Calculated properties

| crystal | space group | system | measured | method | remark | result |
|---|---|---|---|---|---|---|
| Cd8SnSiGe2 | I4/mmm, no. 139 | - | - | optB88-vdW | - | electronic DOS in a window of about ±0.4 eV centered on the Fermi energy 0.255 states/eV per atom |
| Tl2SnTe3 | C2/m, no. 12 | biaxially strained by +2.4% in the (001) plane | unstrained Tl2SnTe3 (orthorhombic, Pnma): density = 7.53 g/cm³ (directly measured) | rev-vdW-DF2 | - | unit-cell edge length a 24.95 Å; length of lattice vector b 4.468 Å; unit cell dimension c 7.897 Å; D_calc 6.881 g cm⁻³; mean nearest-neighbour (NN) spacing 3.004 Å; minimum first-shell distance around Te 2.764 Å |
| WP | P-6m2, no. 187 | biaxially strained by +3% in the (0001) plane | unstrained WP (Pnma): volume = 14.39 Å³/atom (diffraction) | PET-OMat-S (machine-learned potential) | - | V/N 15.2 A^3/atom |
| MnFeP2Se6 | - | two-dimensional (2D) nanosheet, at the lattice parameters of MnFeP2S6 | - | PBEsol | - | mean nearest-neighbour (NN) spacing 2.261 Å; height difference Δz between the highest and lowest atoms 3.253 Å; mean first-shell distance at the Se site 2.208 Å |
| RuNiSi4 | R-3m, no. 166 | - | - | SevenNet-0 (machine-learned potential) | without LO-TO splitting | highest Γ-point phonon frequency 263 cm^-1 |
| SiGe | P-3m1 | - | - | r²SCAN | doubtful: it includes the strain energy of another functional's geometry | enthalpy of formation 0.03 eV atom⁻¹ |
| In2Ga2P3As | Pmm2, no. 25 | +2% uniaxial deformation along [100] | - | PBEsol | - | V/N 23.5 A^3/atom |
| NiHgF3 | Pm-3m | - | - | PBE | - | V/N 13.7 A^3/atom |